{"compound": "orthorhombic CdYAl4", "space_group": "Immm", "method": "HSEsol+SOC", "calculated bandgap energy [eV]": 0.00}
{"compound": "trigonal WSn2S2Se4", "space_group": "P3m1", "method": "HSE", "calculated bandgap energy [eV]": 0.00}
{"compound": "NaLiGeF6", "space_group": "P312", "method": "HSE", "calculated bandgap energy [eV]": 8.89}
{"compound": "La2CuAu", "space_group": "Amm2", "method": "vdW-DF-C09", "calculated bandgap energy [eV]": 0.00}
{"compound": "tetragonal NbAuAl2", "space_group": "P4/mmm", "method": "HSE", "calculated bandgap energy [eV]": 0.00}
{"compound": "triclinic CoHgC4N4Se3S", "space_group": "P1", "method": "evGW0@r²SCAN", "calculated bandgap energy [eV]": 3.52}
{"compound": "Na2AgCl3", "space_group": "I4/mmm", "method": "DSH", "calculated bandgap energy [eV]": 5.51}
{"compound": "hexagonal HfMoCN", "space_group": "P-6", "method": "HSE", "calculated bandgap energy [eV]": 0.00}
{"compound": "tetragonal PrMn2Si2", "space_group": "I4/mmm", "method": "HSE", "calculated bandgap energy [eV]": 0.00}
{"compound": "triclinic ZnInGaSe3Te", "space_group": "P1", "method": "HSE", "calculated bandgap energy [eV]": 1.95}
{"compound": "trigonal ordered MoSe1.25Te0.75", "space_group": "P3m1", "method": "r²SCAN+rVV10", "calculated bandgap energy [eV]": 0.38}
{"compound": "orthorhombic Ga2SSe2", "space_group": "Imm2", "method": "r²SCAN", "calculated bandgap energy [eV]": 1.80}
{"compound": "trigonal GaAl3As2Sb2", "space_group": "P3m1", "system": "sheared by +2.25% between the [0001] and [11-20] axes", "method": "HISS+SOC", "calculated bandgap energy [eV]": 0.52}
{"compound": "WTaMoRu", "space_group": "P4mm", "system": "on the lattice of TiTaMoRu", "method": "DFT-LDA", "calculated bandgap energy [eV]": 0.00}
{"compound": "rhombohedral ordered Ga0.4Al0.6N", "space_group": "R3m", "system": "under 6 GPa pressure", "method": "revPBE0", "calculated bandgap energy [eV]": 5.10, "experimental value": "Ga0.4Al0.6N (alloy, wurtzite, P63mc): band gap 4.72 eV (film, 295 K, optical transmission)"}
{"compound": "rhombohedral La2Ge2Se", "space_group": "R-3m", "method": "AM05", "calculated bandgap energy [eV]": 0.00}
{"compound": "TiSnO4", "space_group": "I-4m2", "system": "+4.5% biaxial strain in the (001) plane", "method": "DFT-LDA", "calculated bandgap energy [eV]": 2.17}
{"compound": "orthorhombic indium monoselenide", "space_group": "Pnnm", "method": "HSE", "calculated bandgap energy [eV]": 1.58, "experimental value": "InSe (γ (InSe-I)): band gap 1.27 eV (298 K)"}
{"compound": "BaSrZn2O2S2", "space_group": "P3m1", "method": "HSE", "calculated bandgap energy [eV]": 3.73}
{"compound": "monoclinic Sc3In3Al2N8", "space_group": "P2/m", "system": "-1% strain applied along the [010] axis", "method": "CAM-B3LYP", "calculated bandgap energy [eV]": 6.10}
{"compound": "rhombohedral KAg2YCl6", "space_group": "R-3", "method": "HSE", "calculated bandgap energy [eV]": 4.75}
{"compound": "Lu3Zn2Ga", "space_group": "P4/mmm", "system": "on the lattice of Y3Zn2Ga", "method": "r²SCAN+D3(BJ)-ATM", "calculated bandgap energy [eV]": 0.00}
{"compound": "hexagonal NiCo2SiGe", "space_group": "P-6m2", "system": "under 6 GPa pressure", "method": "HSE", "calculated bandgap energy [eV]": 0.00}
{"compound": "tetragonal PtCoNi2Si2", "space_group": "P4mm", "method": "HSE", "calculated bandgap energy [eV]": 0.00}